Within HSE06, BaMn₂SbP in I4mm, no. 107 is found to have a computed band gap of 0.8 eV. SbI5Cl4 in P1 was studied in optB86b-vdW, where its computed least direct gap equals 0.98 eV. Within r2SCAN, Ca₁₃Zr₆O₁₈ in R3̄, no. 148 is found to have an energy of formation of -3.0 eV per atom. Within r2SCAN+rVV10, NaLiHgGe(100) surface in P1̄, no. 2 is found to have an ionization potential of 3.2 eV. Mo₂Sb₃P₂ in C2/m, no. 12 was studied in r2SCAN+rVV10, where its energy of formation equals 0.0 eV per atom. CaCrSb in Pnma was studied in HSE06, where its computed least direct gap equals 0.59 eV. RuNbO₅ in P1̄, no. 2 was studied in HSE06+D3, where its computed least direct gap equals 2.02 eV and its density equals 5.82 g/cm³. Cs₄Sb₂IBrCl₁₀ in P4/mmm, no. 123 (gap: HSE06, wavelength: 1064, thickness: 500) was studied in r2SCAN with independent particles and HSE06's gap, where its spread of the onset of absorption between polarisations equals 0.01 eV, its absorption coefficient at 1064 nm equals 11.94 per μm, its limiting solar efficiency of a film 500 nm thick equals 16.8 % and its electronic permittivity by independent particles equals 4.32. BaSrY₂S₅ in P4/mmm, no. 123 was studied in r2SCAN, where its volume equals 29 Å³ per atom. Within r2SCAN, CuMg₂InSe₄ in I4̄2m, no. 121 is found to have a shear modulus of 20 GPa and a Young's modulus of 53 GPa. Within r2SCAN, Sc6Si in P21 (remark: the magnetic order is undecided) is found to have a net moment of 0.3 μB per atom. Within r2SCAN, Pt3AlO2 in R-3m is found to have a net moment of 0.0 μB per atom. Within r2SCAN, CuAl2-type FeSn₂ is found to have a largest atomic moment of 2.50 μB, a magnetisation of 0.00 T, a size of the spin polarisation at Fermi level of 0.00 % and a lead of parallel spins over the best other order of -63.4 meV per magnetic atom. Experiment gives FeSn2 (I4/mcm) an ordered moment of 1.7 μB (for Fe, 5 K, magnetic structure in MAGNDATA). Sc5Ir2Bi in I4/mcm was studied in r2SCAN, where its density equals 7.88 g/cm³, its energy above competing phases equals 43 meV/atom, its cohesive energy equals 5.40 eV/atom and its states at Fermi level equals 0.96 per eV per atom. Within r2SCAN, AlVN₂(101̄0) surface in P6₃/mmc, no. 194 is found to have a surface energy of 2.5 J/m². InZr₃N₅ in C2/m, no. 12 was studied in r2SCAN, where its computed least direct gap equals 1.36 eV. Within r2SCAN, Ti₃Mn₃N in Fd3̄m, no. 227 is found to have a lead of parallel spins over the best other order of -41 meV per magnetic atom. V₂MoO₅ in C2/c, no. 15 was studied in r2SCAN+U, where its bulk modulus equals 204 GPa. Within r2SCAN, SiO₂ in I4̄2d, no. 122 is found to have a density of 2.99 g/cm³, an energy above competing phases of 94 meV/atom and a cohesive energy of 6.38 eV/atom. Experiment gives SiO2 (amorphous, fused silica) a density of 2.21 g/cm³ (298 K). Experiment gives SiO2 (phase not stated) a cohesive energy of 1864.9 kJ/mol, or 6.4428 eV per atom (enthalpy of atomisation at 298 K). WOI2 in Pmmn was studied in HSE06+D3, where its computed least direct gap equals 0.66 eV and its density equals 7.05 g/cm³. TiCd2 in P6/mmm was studied in PBEsol, where its logarithmic mean energy of the phonons that couple equals 14.4 meV, its London penetration depth without defects equals 62 nm, its coherence length without defects equals 935 nm and its product of λ and the phonons' mean square energy equals 112 meV². Within r2SCAN, AuScO in R3̄m, no. 166 is found to have a density of 9.12 g/cm³, an energy above competing phases of 144 meV/atom and a cohesive energy of 5.74 eV/atom. The (11-20) surface of Fe6ZnAlC2 in R-3m was studied in r2SCAN, where its work function equals 4.4 eV. Within r2SCAN+rVV10, Ag2MgSiTe4 in I-4 is found to have a net moment of 0.0 μB per atom.